DFT results

crystal	space group	system	observed	functional	remark	result
C1 Se2	#194	-	-	rev-vdW-DF2	-	density of states within about 0.2 eV of the Fermi level 0.622 states/eV per atom; energy relative to the Cmce structure 791.1 meV/atom
Mg1 Mn2 Pt9	#123	-	-	DFT-HSE06	doubtful	volume 15 Å³ per atom
Mg3 Nb6 O11	#164	biaxial ε∥ = -0.75%, (10-10) plane	-	PET-OMat-S (machine-learned potential)	-	energy relative to the unstrained cell 1.352 meV/atom; mean in-plane stress, positive in tension -2.415 GPa
C52H46O4	#2	-	-	DFT (LDA)	doubtful	mean electron effective mass 6.51 electron masses
SiSe2	P-3m1	-	-	rev-vdW-DF2	-	computed smallest direct gap 1.069 eV
Hf1 S8 Ti1 V1 Zr1	#10	-	-	r²SCAN+rVV10	-	density of states within about 0.4 eV of the Fermi level 0.241 states/eV per atom; spin polarisation near the Fermi level 71.39 %; largest spin moment on one atom 1.261 μB
Cl1 F3 Pd1 Rb2	#38	using the K2PdF3Cl cell parameters	-	DFT-r2SCAN	-	bulk modulus 40 GPa
Pb1 Se2 Sn3 Te2	#42	-	-	PET-OMat-S (machine-learned potential)	-	formation energy -0.4 eV per atom
Co3 Ni4 Ru1 Si4	#2	-	-	DFT-r2SCAN	-	lattice constant a 6.282 Å; lattice constant b 6.284 Å; lattice constant c 7.871 Å; density 7.946 g/cm³; mean distance to the nearest neighbour 2.283 Å; shortest distance from Si to its first shell of neighbours 2.241 Å
Al2 O7 Ti2	#15	under uniaxial strain of +0.75% in the [001] direction	-	DFT-r2SCAN	-	mean electron effective mass 2.59 electron masses
Ca1 H6 Lu1 Na1	#174	biaxial ε∥ = -0.8%, (11-20) plane	-	BEEF-vdW	-	energy relative to the unstrained cell 0.648 meV/atom; mean in-plane stress, positive in tension -0.952 GPa
Ge1 S2	#122	under uniaxial strain of -3% in the [001] direction	-	PET-OMat-S (machine-learned potential)	-	energy relative to the unstrained cell 0.963 meV/atom; uniaxial stress, positive in tension -0.399 GPa
S	#12	under an applied pressure of 4 GPa	S (Fddd) at ambient pressure: band gap = 2.5 eV	GW (G0W0 from HSE06)	-	computed band gap 0.9 eV
Ag1 La1 Se1	#129	-	-	DFT-HSE06	-	density of states within about 0.2 eV of the Fermi level 0.151 states/eV per atom
C4 Ga4 Si1	#186	+1.5% biaxial (0001) strain at constant perpendicular cell length	-	DFT-HSE06	-	computed band gap 1.7 eV
Cd3 Mg2 Se4 Te1	#160	-	-	DFT-r2SCAN	-	density 4.731 g/cm³; mean distance to the nearest neighbour 2.645 Å; lattice constant a 4.348 Å; lattice constant c 53.34 Å; mean distance from the Mg site to its 4 nearest neighbours 2.638 Å
Hf3Nb2Se9Te	P3m1	-	-	DFT-r2SCAN	-	density of states within about 0.4 eV of the Fermi level 0.317 states/eV per atom
Fe1 Na1 O6 Sb2	#146	-	-	DFT-HSE06	not the ground state	density 4.875 g/cm³; mean distance to the nearest neighbour 1.985 Å; lattice constant a 5.309 Å; lattice constant c 17.51 Å; mean distance from the Sb site to its 6 nearest neighbours 2.302 Å
Co3 In3 Pt2	#189	-	-	PET-OMat-S (machine-learned potential)	-	lowest optical phonon at the zone centre (negative if imaginary) 38.61 cm⁻¹
ZnTe	R3m	-	ZnTe (F-43m): volume = 28.22 Å³/atom (diffraction)	DFT-r2SCAN	-	volume 29 Å³ per atom
Hf1 La1 Nb1 O6	#149	-	-	DFT-PBEsol	-	bulk modulus 142 GPa
Cu4 Ti1 Y1 Zr6	#107	-	-	DFT-r2SCAN	-	computed band gap 0.0 eV
Ti10ON	P-1	+2% uniaxial strain along [001]	-	DFT-r2SCAN	-	density of states within about 0.4 eV of the Fermi level 0.788 states/eV per atom; energy relative to the unstrained cell 3.670 meV/atom; uniaxial stress, positive in tension 3.774 GPa
Pd3 Sn1 Sr4	#25	using the Sr4Ag3Sn cell parameters	-	DFT-PBEsol	-	density of states within about 0.2 eV of the Fermi level 0.564 states/eV per atom